Computed values

surface with F–Si(O)–Si–Br dimers under +2% strain
functional: PBE
strain and crowding energy: 0.82 eV per dimer
ionisation energy: 5.87 eV

AlHF2 (P-1)
functional: r²SCAN
computed band gap: 5.0 eV

TlBiF8 (Cmmm)
functional: HSE06
computed band gap: 3.6 eV

LiSr2Cu3Se4 (Pmn21, orthorhombic)
functional: r2SCAN+rVV10
volume: 20 Å³/atom

Ti2VB2C2 (R3m, rhombohedral)
functional: r²SCAN
net moment: 0.0 μB/atom

Be7Te5Se2 (C2, monoclinic)
functional: HSE06
computed band gap: 2.8 eV

CsCl-type SrTe (Pm-3m, cubic), (111)-oriented surface
functional: HSE06, with the vacuum from r2SCAN+rVV10
ionisation energy by HSE06: 3.65 eV
electron affinity by HSE06: 2.59 eV
observed: SrTe (Fm-3m): electron affinity 2.4 eV (temperature dependence of conductivity and thermionic emission)

crystal of GaAs strained to +0.4% and doped with 1×10¹³ germanium atoms per cubic centimeter
functional: effective-mass theory with HSE06 parameters and dopant level
binding energy: 27.9 meV
rms radius: 3.48 nm

ATO-type SiGeO4 containing 12 bridging CF2 groups
functional: r2SCAN-D4
stiffness under even strain: 41.8 GPa
density: 2.90 g/cm³

LaNi2Si2 (I4/mmm, tetragonal), (103)-oriented surface, treated as non-magnetic
functional: r2SCAN+rVV10
work function: 3.9 eV

Na2CaCl4 (Imma)
functional: r2SCAN+rVV10
net moment: 0.0 μB/atom

Ag2Sb2O7 (R-3m, rhombohedral)
functional: r²SCAN
energy of formation: -1.0 eV/atom

Ba2ScInO5 (Pmc21, orthorhombic)
functional: r²SCAN
volume: 16 Å³/atom

ThAl2Si (P-3m1, trigonal), (0001)-oriented surface
functional: r²SCAN
barrier to splitting gaseous H2 in r2SCAN: 0.84 eV
transition-state energy for splitting H2 in r2SCAN: 0.84 eV
energy of H2's fragments side by side in r2SCAN: 0.05 eV

Ti2CdC MAX phase
functional: r2SCAN+rVV10
volume: 15 Å³/atom

Sn incorporated in Si(001) at ε = +3% under As exposure with Δμ(As) = −0.2 eV
functional: r2SCAN
surface energy: 0.723 J/m²
clearing potential: -0.908 eV
mean surface stress: 2.01 N/m
distance to a phase boundary: 0.65 eV
segregation energy: -0.488 eV